* chalcopyrite copper indium disulfide, biaxially strained by -3% in the (100) plane, cell otherwise fixed: r²SCAN (remark: without LO-TO splitting) highest Γ-point phonon frequency 351 cm^-1 [experiment: unstrained CuInS2 (I-42d): highest zone-centre phonon = 328 cm⁻¹ (infrared spectroscopy)]
* tetragonal As₄SiSnZn₂ (I-42m), pressure: 0.5 GPa: r²SCAN (remark: without LO-TO splitting) highest Γ-point phonon frequency 411 cm^-1
* orthorhombic In₄MgPd₂Sr (Immm): HISS (remark: without LO-TO splitting) highest Γ-point phonon frequency 332 cm^-1
* Sc2AlIn (Fm-3m): PBEsol (remark: without LO-TO splitting) highest Γ-point phonon frequency 251 cm^-1